Computed values

- rhombohedral Al4C3 in R-3m: GW (G0W0 from PBEsol) calculated widest gap near the Fermi level 1.975 eV, calculated gap between filled and empty levels 1.975 eV; vs experimental value: band gap 2.3 eV (single crystal, optical absorption)
- cubic NbAlMg₄O₈ in F-43m, cubic, V_Al (q = 0) defect, 56-atom host supercell: RS-DDH calculated widest gap near the Fermi level 2.633 eV, calculated gap between filled and empty levels 1.975 eV, net spin moment of the cell 3 μB, largest spin moment on one atom 0.644 μB
- monoclinic aluminum niobate, La_Nb defect, substituted fraction x = 1/6: HISS calculated widest gap near the Fermi level 5.618 eV, calculated gap between filled and empty levels 5.618 eV
- Cd6ZnS7 in I-4m2, neutral S vacancy (site 1 of 4), 28-atom cell: HSE06 calculated widest gap near the Fermi level 1.665 eV, calculated gap between filled and empty levels 1.665 eV
- monoclinic Al₂GaP₃ in Pm, monoclinic, Si_P defect (site 4 of 6), substituted fraction x = 1/12: HSE06 calculated widest gap near the Fermi level 1.544 eV, calculated gap between filled and empty levels 0.000 eV
- monoclinic YNaPO₄F in C2/m, monoclinic, Hf_Y defect, substituted fraction x = 1/4: r2SCAN calculated widest gap near the Fermi level 5.475 eV, calculated gap between filled and empty levels 0.661 eV
- orthorhombic MgSrSi in Pnma, orthorhombic, La_Sr defect, substituted fraction x = 1/16: HSE06 calculated widest gap near the Fermi level 0.287 eV
- orthorhombic VTaO₅ in Pnma, orthorhombic, Cr_V defect, substituted fraction x = 1/4: PBE0-1/3 (remark: doubtful) calculated widest gap near the Fermi level 3.693 eV
- trigonal Ga₂In₂SSe₃ in P3m1, trigonal, V_Se (q = 0) defect (site 5 of 6), 48-atom host supercell: HSE06+D3(BJ) calculated widest gap near the Fermi level 1.019 eV, calculated gap between filled and empty levels 1.019 eV
- orthorhombic Ag₂SbBS₄ in Pmn2₁, orthorhombic: HSE06 calculated widest gap near the Fermi level 1.926 eV, calculated gap between filled and empty levels 1.926 eV
- MgCd6S3Te4 in R3m, neutral Cd vacancy (site 3 of 6), 42-atom cell: r2SCAN (remark: doubtful: the moment doesn't fit the electron count, so bands are partly filled on this k-mesh) calculated widest gap near the Fermi level 0.462 eV, calculated gap between filled and empty levels 0.000 eV
- trigonal Zn₃Cd₃Se₅Te in P3m1, trigonal, Ga_Zn defect (site 2 of 3), substituted fraction x = 1/12: HSE06 (remark: doubtful) calculated widest gap near the Fermi level 0.602 eV, net spin moment of the cell 0.000 μB, largest spin moment on one atom 0.000 μB
- RbInP in C2/m: r2SCAN calculated widest gap near the Fermi level 0.907 eV, calculated gap between filled and empty levels 0.907 eV
- GaAl3BAs5 in R3m, Sn substituting for Ga, 1 in 4: HSE06 calculated widest gap near the Fermi level 0.851 eV, calculated gap between filled and empty levels 0.000 eV
- monoclinic Al₄Ga₄P₇As in Cm, monoclinic, Si_P defect (site 6 of 7), substituted fraction x = 1/21: PBEsol calculated widest gap near the Fermi level 1.160 eV, calculated gap between filled and empty levels 0.000 eV
- rhombohedral NiNaAsO₄ in R-3, rhombohedral, H_O defect (3-fold site), substituted fraction x = 1/24: r²SCAN+rVV10 calculated widest gap near the Fermi level 1.553 eV, calculated gap between filled and empty levels 1.553 eV
- monoclinic Tl₃BS₃ in P2₁/m, monoclinic, Co_B defect, substituted fraction x = 1/4: HSE06 calculated widest gap near the Fermi level 1.286 eV, calculated gap between filled and empty levels 1.286 eV, net spin moment of the cell 4 μB, largest spin moment on one atom 2.607 μB
- Ga₆Se₅S, V_Ga (q = 0) defect (site 1 of 6) in a sheet, 36-atom host supercell: HSE06 calculated widest gap near the Fermi level 1.984 eV, calculated gap between filled and empty levels 0.000 eV
- monoclinic InNaSeTe in Cc, monoclinic, V_Se (q = 0) defect, 32-atom host supercell: DD-RSH-CAM calculated widest gap near the Fermi level 2.721 eV, calculated gap between filled and empty levels 2.721 eV
- monoclinic zinc molybdate in C2/m, monoclinic, V_Mo (q = 0) defect (site 2 of 2), 24-atom host supercell: DD-RSH-CAM calculated widest gap near the Fermi level 5.947 eV, calculated gap between filled and empty levels 5.947 eV; vs experimental value: undoped ZnMoO4 (wolframite, P2/c): band gap 3.22 eV
- rhombohedral AlIn₆P₆As in R3m, rhombohedral, V_In (q = 0) defect (site 4 of 6), 42-atom host supercell: HSE06 calculated widest gap near the Fermi level 0.423 eV, calculated gap between filled and empty levels 0.000 eV, net spin moment of the cell 1 μB, largest spin moment on one atom 0.347 μB
- trigonal Ho₂CN₂O₂ in P-3m1, trigonal, Lu_Ho defect, substituted fraction x = 1/8: r2SCAN calculated widest gap near the Fermi level 2.357 eV, calculated gap between filled and empty levels 2.357 eV
- CdZn5S6 in R3: HSE06 calculated widest gap near the Fermi level 3.136 eV, calculated gap between filled and empty levels 3.136 eV
- rhombohedral Al₅In₂As₇ in R3m, rhombohedral, Pb_In defect (site 1 of 2), substituted fraction x = 1/6: LDA (remark: doubtful) calculated widest gap near the Fermi level 0.334 eV
- zinc-blende indium arsenide in F-43m, cubic: HSE06 calculated widest gap near the Fermi level 0.509 eV, calculated gap between filled and empty levels 0.509 eV; vs experimental value: band gap 0.36 eV (sphalerite, at Γ)
- triclinic Ga₈Te₃Se₄S in P1, triclinic, As_Te defect (site 1 of 3), substituted fraction x = 1/6: HSE06+D3(BJ) calculated widest gap near the Fermi level 0.753 eV, calculated gap between filled and empty levels 0.000 eV
- InGa3P2Sb2 in P-4m2, neutral P-on-Sb antisite, 32-atom cell: HSE06 calculated widest gap near the Fermi level 0.737 eV, calculated gap between filled and empty levels 0.737 eV
- triclinic CoY₂S₂Te₂O₁₄ in P-1, triclinic, La_Y defect, substituted fraction x = 1/4: HSE06 calculated widest gap near the Fermi level 4.651 eV, calculated gap between filled and empty levels 4.651 eV, net spin moment of the cell 6 μB, largest spin moment on one atom 2.698 μB
- triclinic GaIn₄P₂As₃ in P1, triclinic, Ga_P (q = 0) defect (next to 2 Ga and 2 In), 30-atom host supercell: HSE06 calculated widest gap near the Fermi level 0.407 eV, calculated gap between filled and empty levels 0.000 eV
- tetragonal tribarium silicate in I4/mcm, tetragonal, B_Si defect, substituted fraction x = 1/8: PBEsol calculated widest gap near the Fermi level 3.597 eV, calculated gap between filled and empty levels 0.000 eV
- rhombohedral AlB₄P₃As₂ in R3m, rhombohedral, Al_B (q = 0) defect (site 4 of 4), 70-atom host supercell: r2SCAN calculated widest gap near the Fermi level 0.609 eV, calculated gap between filled and empty levels 0.609 eV
- cubic PdZrBa₂O₆ in Fm-3m, cubic, V_O (q = 0) defect, 40-atom host supercell: LDA calculated widest gap near the Fermi level 0.466 eV, calculated gap between filled and empty levels 0.466 eV